Calculated properties

Task: estimate the DFT-HSE06 result for rhombohedral Cd3HgS4 (R3m) (remark: without LO-TO splitting).
Answer: ω_max(Γ) 295 1/cm

Task: estimate the DFT-r2SCAN result for orthorhombic Cs2Pt3Te4 (Fmmm).
Answer: hole conductivity effective mass (directional harmonic mean) 0.881 mₑ

Q: What does r2SCAN+rVV10 give for Au5Li (P4/mmm)?
A: The average volume per atom is 16 Å³/atom.

Q: What does DFT-r2SCAN give for hexagonal HfTiAl6 (P-6m2)?
A: The near-Fermi-level density of states (DOS, window half-width ≈ 0.2 eV) is 0.543 states/eV per atom.

Q: What does DFT-r2SCAN give for Sc2SnSb (R-3m) (on the lattice of Sc2SnAs)?
A: The theoretical electronic band gap is 0.0 eV.

Task: estimate the DFT (LDA) result for hexagonal TiN (P-6m2).
Answer: magnetization M 0.0 μB/atom

Q: What does LAK give for TiMo3Se2Te6 (P3m1) (remark: doubtful: it includes the strain energy of another functional's geometry)?
A: The E_form is -0.4 eV atom⁻¹.

Q: What does DFT-r2SCAN give for orthorhombic PbSnO3 (Pnma)?
A: The lowest zone-center optical phonon frequency (negative if imaginary) is -43.06 1/cm.

Task: estimate the PET-OMat-S (machine-learned potential) result for trigonal In8N5P3 (P3m1).
Answer: bulk modulus B 84 GPa

Q: What does DFT-PBEsol give for tetragonal Cu2InAlSe4 (I-4)?
A: The bulk modulus B is 67 GPa.

Task: estimate the PBEsol+D3(BJ) result for tetragonal Li2BeSiTe4 (I-4).
Answer: theoretical electronic band gap 1.2 eV

Q: What does TPSS give for hexagonal CrAl5 (P6_322)?
A: The near-Fermi-level density of states (DOS, window half-width ≈ 0.4 eV) is 0.302 states/eV per atom.

Q: What does SCAN+rVV10 give for black P (Cmce) (-2.25% uniaxial strain along [100])?
A: The average volume per atom is 19 Å³/atom.
Measurements on unstrained P (Cmce) find a volume of 19.03 Å³/atom (293 K, diffraction).

Task: estimate the DFT-PBEsol result for InCu2Sb (Pmmm).
Answer: average volume per atom 19 Å³/atom

Task: estimate the AK13 result for rhombohedral Cd3Zn4Te7 (R3m).
Answer: electron effective mass m* 0.17 mₑ

Task: estimate the MACE-MPA-0 (machine-learned potential) result for orthorhombic GaAl3P3N (Amm2).
Answer: lowest zone-center optical phonon frequency (negative if imaginary) 80.84 1/cm